| Crystal | Symmetry | System | Method | Remark | Effective mass of electrons [m_e] | measured |
|---|---|---|---|---|---|---|
| BiCuNCl | No. 160 | - | DFT (LDA) | doubtful: the gap is so narrow that the bands may be inverted | 0.28 | - |
| Li₂TeO₃ (lithium tellurite) | No. 9 | - | mBJ | - | 1.40 | - |
| AgAuBrI | No. 156 | - | PBE+D3 | doubtful: the gap is so narrow that the bands may be inverted | 0.15 | - |
| wurtzite silicon carbide | - | -2.25% [112̄0] uniaxial strain | WC | - | 0.35 | unstrained SiC (α, P63mc): electron mass 0.6 m_e (averaged effective mass) |
| P4S5 | P21/m | - | r2SCAN+D3(BJ) | doubtful | 0.88 | - |
| Zn₈S₅Se₃ | No. 156 | +1% [11̄00] uniaxial strain | DFT-r2SCAN | - | 0.17 | - |
| Bi3SbS6 | R3m | - | PBE+D3 | - | 0.22 | - |
| CuAu-type GaInP₂ | - | - | PBE+D3 | - | 0.07 | GaInP2 (alloy, F-43m): electron mass 0.092 m_e (film, optically detected cyclotron resonance) |
| SnTiPbSrO₆ | No. 160 | +1.5% strain along the [0001] axis, no transverse cell relaxation | DFT-PBE | - | 0.46 | - |
| hexagonal GaInO₃ | - | +3% [0001] uniaxial strain | DFT-PBE | - | 0.19 | - |
| Si₂CO₆ | No. 5 | - | DFT-PBE | - | 0.53 | - |
| W₄S₃Se₅ | No. 8 | biaxially strained by +0.75% in the (100) plane | PBE+D3(BJ) | doubtful | 0.49 | - |
| B₃SbAs₂ | No. 44 | - | DFT-PBEsol | - | 0.29 | - |
| Al₄GaP₅ | No. 8 | biaxially strained by -1% in the (001) plane | DFT-PBEsol | - | 0.33 | - |
| Sr₂NiWO₆ (strontium nickel tungstate) | No. 225 | lattice fixed to that of Ba₂NiWO₆ | mBJ | doubtful | 3.09 | - |
| Pt₄SeS₇ | - | sheet, strained +1% along both in-plane axes | GFN1-xTB (tight binding) | - | 0.73 | - |
| Sb₂O₃ (diantimony trioxide) | No. 43 | lattice fixed to that of Au₂O₃ | DFT-PBEsol | - | 0.24 | - |
| ZrMoO5 | Pm | -1% biaxial strain in the (010) plane | DFT-PBE | doubtful | 0.87 | - |
| cubic perovskite cesium cadmium fluoride | No. 221 | - | DFT-PBEsol | - | 0.40 | - |
| o-hafnium dioxide | No. 29 | +2% [100] uniaxial strain | DFT-PBEsol | doubtful | 1.56 | - |
| BaSrZr2O6 | P4/mmm | +3.6% shear strain between [100] and [001] | DFT-r2SCAN | doubtful: the result may have an error that comes from the set-up or the analysis | 0.51 | - |
| HfGeSiO₆ | No. 3 | - | DFT-r2SCAN | - | 0.61 | - |
| PbSi₄C₅ | No. 160 | biaxially strained by -1.2% in the (0001) plane | DFT (LDA) | doubtful: the gap is so narrow that the bands may be inverted | 0.38 | - |
| Al₂TeSe | No. 160 | - | RPBE+D3 | doubtful | 0.43 | - |
| GaScCu₂O₄ | No. 44 | - | DFT-PBEsol | - | 0.61 | - |
| cubic barium titanium oxide | - | -2.4% biaxial (001) strain at constant perpendicular cell length | DFT (LDA) | - | 0.51 | BaTiO3 (P4mm): electron mass 6.5 m_e (n-type) |
| La4O4SSe | P2/m | +1.2% biaxial strain in the (001) plane | DFT-PBEsol | doubtful | 0.90 | - |
| MoCrCa₂O₈ | No. 119 | - | DFT-PBE | doubtful | 1.92 | - |
| ferroelectric lithium tantalate | - | +0.75% [112̄0] uniaxial strain | DFT-PBE | - | 1.05 | - |
| SnWO5 | I4mm | - | DFT (LDA) | - | 1.00 | - |
| Cd₃MgSe₄ | No. 38 | -3% [100] uniaxial strain | revPBE | - | 0.10 | - |
| Sn2HfS6 | P-3m1 | -3% biaxial strain in the (0001) plane | GLLB-SC | - | 0.52 | - |